Simulation summary

At the r2SCAN+rVV10 level, dirubidium selenide in No. 189 shows a net magnetic moment μ of 0.00 μB/atom.

According to DFT (r2SCAN), Y₂Ir₃Ga₃ in No. 229 (non-spin-polarized) has a bulk elastic modulus of 99 GPa.

Experimentally, GdGa (Cmcm) has an ordered moment of 6.7 μB (for Gd, 3.6 K, neutron powder diffraction). According to DFT (r2SCAN), GdGa in No. 63 has a maximum on-site magnetic moment of 7.25 μ_B, a magnetization of 1.83 T, a magnitude of the spin polarisation P at the Fermi energy of 16 % and a lowest energy among non-FM spin configurations, referenced to FM of 6 meV per magnetic atom.

According to r2SCAN+U, Cs₂V₄O₁₁ in No. 12 (non-spin-polarized) has a volume of 23.8 A^3/atom.

At the DFT (PBE) level, Sc₂Pt₂In in No. 127 shows a net magnetic moment μ of 0.00 μB/atom.

According to PBEsol+U+V, SrCrO₂ in No. 123 (element: Cr) has a mean U_LR of 6.84 eV, an average intersite interaction V with the ligands from linear-response theory of 1.20 eV and a fraction of d character at the top of the valence band in PBEsol+U+V of 24 %.

Measurements on AgInS2 (Pna21) find a band gap of 1.98 eV (300 K, polarized electroreflectance). According to HSEsol, silver indium disulfide in No. 33 has a calculated band gap Eg of 1.54 eV.

According to DFT (r2SCAN), orthorhombic beryllium silicon nitride has a bulk elastic modulus of 236 GPa.

According to DFT (r2SCAN), GdGa₃ in No. 194 has a maximum on-site magnetic moment of 7.10 μ_B, a magnetization of 0.00 T, a magnitude of the spin polarisation P at the Fermi energy of 0.0 % and a lowest energy among non-FM spin configurations, referenced to FM of -19 meV per magnetic atom.

At the r2SCAN+U level, RbVTcO5 in C2/c shows a net magnetic moment μ of 0.00 μB/atom.

At the r2SCAN+U+V (U and V by linear response) level, KVO₂ in No. 33 (element: V) shows a maximum atomic moment m_max within r²SCAN+U+V of 1.50 μ_B.

According to DFT (r2SCAN), GdThGe4 in P6/mmm has a calculated band gap Eg of 0.00 eV.